Task: estimate the DFT (PBEsol) result for a Cd3 S5 Zn2(100) slab (C2, #5) (17.9 Å slab).
Answer: surface energy 0.9 J/m²

Task: estimate the DFT (r2SCAN) result for the (100) surface of Ti2TaNbN4 (I4/mmm) (4.3 Å film).
Answer: density of states within about 0.2 eV of the Fermi level 0.620 states/eV per atom

Task: estimate the DFT (PBEsol) result for a Cr1 V7(100) slab (I4/mmm, #139) (4.2 Å slab).
Answer: work function 4.7 eV

Q: What does SG4 give for the (010) surface of MgHgZnS3 (Imm2) (6.0 Å film)?
A: The ionization potential is 5.5 eV.

Q: What does DFT (PBEsol) give for a Pd2 S3 Se1(100) slab (P2_1, #4) (5.8 Å slab)?
A: The ionization potential is 5.4 eV.

Q: What does hybrid DFT (HSE06) give for a Li substitutional on Ag in Ag1 Au2 Mg2 (P4/mbm, #127) (1/8 substitution)?
A: The density of states within about 0.4 eV of the Fermi level is 0.271 states/eV per atom.

Task: estimate the DFT (r2SCAN) result for Sc substituting for Nb (next to 3 In, 12 Mn and 1 Nb) in Nb3Mn7FeIn (P3m1) (1 in 9).
Answer: substitution energy 0.0 eV

Task: estimate the hybrid DFT (HSE06) result for Cr1 Mn3 V4 (P4/mmm, #123) (remark: doubtful: the average over energy may be far from the value at the Fermi level itself, and can even change the other way).
Answer: density of states within about 0.4 eV of the Fermi level 0.378 states/eV per atom

Task: estimate the SevenNet-l3i5 (machine-learned potential) result for a Ni4 W1(101) slab (I4/m, #87) (11.9 Å slab).
Answer: surface energy 2.7 J/m²

Task: estimate the SG4 result for the (100) surface of Cs2OsO2Cl4 (I4/mmm) (14.4 Å film).
Answer: electron affinity 4.0 eV

Q: What does DFT (r2SCAN) give for a neutral vacancy on the Ba sublattice (site 1 of 2) in Ba3 O9 Sn2 Ta1 (P4/mmm, #123) (supercell of 30 atoms)?
A: The density of states within about 0.4 eV of the Fermi level is 0.000 states/eV per atom.

Task: estimate the HISS result for the (101) surface of PdAgSn4 (P4/mmm) (11.4 Å film) (remark: doubtful: it includes the strain energy of another functional's geometry).
Answer: surface energy 0.5 J/m²

Task: estimate the LAK result for Cu1 Sb1 Sr1 (P6_3/mmc, #194).
Answer: density of states within about 0.4 eV of the Fermi level 0.181 states/eV per atom

Task: estimate the DFT (r2SCAN) result for an Au1 Ba1 Ga2(001) slab (Cmcm, #63) (3.6 Å slab).
Answer: surface energy 0.8 J/m²

Experiment gives Ba1 S3 (P21212) a volume of 24.16 Å³/atom (diffraction).
Task: estimate the hybrid DFT (HSE06) result for Ba1 S3 (Aea2, #41).
Answer: volume 29 Å³ per atom

Q: What does HLE17 give for an As substitutional on Se (next to 1 Ti and 2 Zr) in Se4 Ti1 Zr1 (P2/m, #10) (1/16 substitution)?
A: The density of states within about 0.4 eV of the Fermi level is 0.254 states/eV per atom.